DFT results

Ir2NbGa (P4/mmm) by r²SCAN => shear modulus 126 GPa, Young's modulus E 327 GPa, Poisson's ratio 0.30, calculated density 15.3 g/cm^3, bulk modulus −V(∂P/∂V) 266 GPa, A_U 0.16
Ba2 N6 W2 Zr1 (R-3m) by r²SCAN => n-type DOS effective mass 0.99 mₑ, effective DOS N_c (T = 300 K) 2.5e+19 per cm³, E_CB2 − E_CB1 1.55 eV, hole effective mass m_h* 1.2 mₑ, m_dh* 1.4 mₑ, effective density of states in the valence band at 300 K 4.1e+19 per cm³
In1 Ir1 Li2 (F-43m) by r²SCAN => atomic volume 15.3 A^3/atom [expt.: In1 Ir1 Li2 (Fm-3m): volume = 17.01 Å³/atom (diffraction)]
C1 Cr6 N3 (P1) by r²SCAN => C11 356 GPa, C12 95.6 GPa, C13 67.3 GPa, C22 333 GPa, C23 80.5 GPa, C33 300 GPa
O8 Pa1 Th1 V2 (I-4) by r2SCAN+U => m_e* 6.30 mₑ
Ca2 F3 H4 Rb3 (Immm) by r²SCAN => mean Rb Bader volume 29.0 Å3, mean Ca Bader volume 12.7 Å3, mean H Bader volume 17.6 Å3, mean F Bader volume 16.9 Å3
Al1 Ga3 Sr4 (Pmm2) by r²SCAN => interband imaginary permittivity ε″ at 0.5 eV 23, interband imaginary permittivity ε″ at 0.75 eV 17, interband imaginary permittivity ε″ at 1 eV 15, interband imaginary permittivity ε″ at 1.25 eV 19, interband imaginary permittivity ε″ at 1.5 eV 16, interband imaginary permittivity ε″ at 2 eV 11
Au2GaSb (R3m) by r²SCAN => Drude plasma frequency 7.05 eV, Fermi velocity v_F (rms) 10.8 ×10⁵ m/s, ρ_0λ product 11.1 ×10⁻¹⁶ Ω m², minimum plasma frequency 6.64 eV, largest principal plasma frequency 7.25 eV, product of resistivity and electron mean free path along the most favourable axis 10.6 ×10⁻¹⁶ Ω m²
Bi2 O6 Ti1 Zn1 (Cm) by r2SCAN+rVV10 => C44 32.6 GPa, C55 36.7 GPa, C66 27.8 GPa, C15 7.6 GPa, C25 6.0 GPa, C35 8.5 GPa
Cr1 Mo1 O6 Sn1 (P4₂nm) by r2SCAN+U => electric field gradient (EFG) V_zz at chromium nuclei -2.24 ×10²¹ V/m², EFG asymmetry (Cr) 0.92, size of the Cr NMR quadrupolar coupling C_Q 8.11 MHz, highest NQR transition frequency for Cr 4.59 MHz, electric field gradient (EFG) V_zz at tin nuclei 6.59 ×10²¹ V/m², EFG asymmetry (Sn) 0.07
As1 Rh2 Te3 Y6 (C2/m) by r2SCAN+rVV10 => mean Y Bader volume 16.2 Å3, mean Rh Bader volume 33.5 Å3, mean As Bader volume 33.4 Å3, mean Te Bader volume 40.0 Å3
Ta12WO33 (C2) by r²SCAN => m_e* 0.80 mₑ